DFT (PBEsol) predicts that K2AsBr5 (C2) (on the lattice of K2SbBr5) (remark: without LO-TO splitting) has a top optical phonon of 232 cm⁻¹.

r2SCAN meta-GGA gives zincite (zinc oxide) (uniaxial [11-20] strain of +2%) a lowest optical phonon at the zone centre (negative if imaginary) of 91.95 cm⁻¹, a mean lattice thermal conductivity at 300 K of 48.00 W/(m K), a lattice thermal conductivity across the c axis at 300 K of 46.71 W/(m K), a lattice thermal conductivity along the c axis at 300 K of 50.58 W/(m K) and a mean lattice thermal conductivity at 300 K with a single isotope of each element of 53.02 W/(m K). As measured, unstrained ZnO (P63mc) has a thermal conductivity of 54 W/(m K) (300 K, handbook value) and a thermal conductivity of 54 W/(m K) (single crystal, along c, 300 K). As measured, unstrained ZnO (wurtzite, P63mc) has a thermal conductivity of 60 W/(m K) (in the basal plane).

r²SCAN+rVV10 predicts that Co3NiSi8 (Pm-3m) (+4.5% biaxial strain parallel to (110), zero out-of-plane strain) has a calculated band gap of 0.00 eV.

DFT (PBEsol) gives AuPt (P-6m2) a lowest optical phonon at the zone centre (negative if imaginary) of 113.8 cm⁻¹.

DFT (PBEsol) predicts that Pd4AuCuSn2 (Amm2) has an energy of formation of -0.38 eV per atom.

DFT (PBEsol) predicts that barium metasilicate (BaSiO3) (R-3m) ((11-20) biaxial strain, ε = +2.4%) has an energy relative to the unstrained cell of 13.69 meV/atom and a mean in-plane stress, positive in tension of 7.482 GPa.

MS-PBEl gives TaHfInC (P-3m1) an energy of formation of -0.58 eV per atom.

DFT (PBEsol) predicts that MgPt2Ni (Cmmm) (sheared by +6.75% between the [010] and [100] axes) has a density of states within about 0.2 eV of the Fermi level of 0.978 states/eV per atom, a mean Fermi velocity of 3.553 10⁵ m/s, a largest spin moment on one atom of 0.000 μB, an energy relative to the unstrained cell of 21.96 meV/atom and a shear stress of 7.522 GPa.

DFT (PBEsol) gives CaReF6 (R-3) a lattice constant a of 5.878 Å, a lattice constant c of 14.52 Å, a density of 3.903 g/cm³, a mean distance to the nearest neighbour of 1.989 Å, a shortest distance from Re to its first shell of neighbours of 1.953 Å and a longest distance from Re to its first shell of neighbours of 1.953 Å.

MACE-MPA-0 (machine-learned potential) gives TiAu2 (I4/mmm) (remark: without LO-TO splitting) a top optical phonon of 201 cm⁻¹.

r2SCAN meta-GGA predicts that CoNiAg (I4mm) has a density of states within about 0.2 eV of the Fermi level of 0.730 states/eV per atom, a mean Fermi velocity of 3.100 10⁵ m/s, a spin polarisation near the Fermi level of -65.85 % and a largest spin moment on one atom of 2.044 μB.

rVV10 predicts that ZrTiGeS6 (P3m1) has an energy of formation of -1.13 eV per atom.

DFT-LDA predicts that Cu2TlInSe4 (I-4) has a volume of 23.7 Å³ per atom.

PET-OMAD-S (machine-learned potential) gives AgAsO3 (C2/m) a bulk modulus of 118 GPa.

r2SCAN meta-GGA gives In2Al2NP3 (Amm2) ((001) biaxial strain, ε = -4.5%) (remark: without LO-TO splitting) a top optical phonon of 606 cm⁻¹.

PET-OMAD-S (machine-learned potential) gives Ru2PtAg (Pmmm) an energy of formation of 0.39 eV per atom.

PET-OMat-S (machine-learned potential) predicts that Sc2AlSiGe (Imm2) has a bulk modulus of 91 GPa.

PET-MAD-S 1.6 (machine-learned potential) gives Cd6BeS7 (R3m) an energy of formation of -0.82 eV per atom.

r2SCAN meta-GGA predicts that La3In2 (Immm) has a density of states within about 0.4 eV of the Fermi level of 0.881 states/eV per atom.

r2SCAN meta-GGA gives AlInSSe2 (Cc) a mean electronic relative permittivity of 5.518 and a long-wavelength refractive index (mean over directions) of 2.349.

PBEsol+U gives La3GaC (Pm-3m) a density of states within about 0.2 eV of the Fermi level of 0.783 states/eV per atom.

r2SCAN meta-GGA gives SrYPt2Zn2 (P-3m1) an energy of formation of -0.90 eV per atom.

HSEsol predicts that ordered ScZr0.5Ti0.5Cu4 (I4/mmm) (at the lattice parameters of Sc2ZrTiAg8) has a density of states within about 0.4 eV of the Fermi level of 0.313 states/eV per atom, a spin polarisation near the Fermi level of 1.47 % and a largest spin moment on one atom of 1.123 μB.

MS2 gives ScRh2PtB (P4/mmm) (remark: doubtful: it includes the strain energy of another functional's geometry) an energy of formation of -0.74 eV per atom.

rVV10 gives HgB2C8N8 (P-3m1) ((0001) biaxial strain, ε = +3%) a lowest optical phonon at the zone centre (negative if imaginary) of 48.00 cm⁻¹.

B1WC gives SrThBr6 (R-3) ((0001) biaxial strain, ε = +2%) a calculated band gap of 5.46 eV.

r2SCAN meta-GGA predicts that Zn2Al (P-3m1) has a resistivity at 300 K of 5.5 μΩ cm.

optB88-vdW predicts that ordered Ga0.5In0.5S (R-3m) has a lowest optical phonon at the zone centre (negative if imaginary) of 22.03 cm⁻¹.

r2SCAN meta-GGA predicts that Li2ZnSiTe4 (I-42m) has a hole mass (harmonic mean over directions) of 0.856 m_e.

r²SCAN+D3(BJ) predicts that ordered CuIn0.5Ga0.5Se2 (I-4) has a calculated smallest direct gap of 0.319 eV.

r2SCAN meta-GGA predicts that Ba4SbAs (P4/mmm) has a resistivity at 300 K of 65.3 μΩ cm.

WC gives ScBiS3 (P21/m) a mean electron mass of 0.72 electron masses.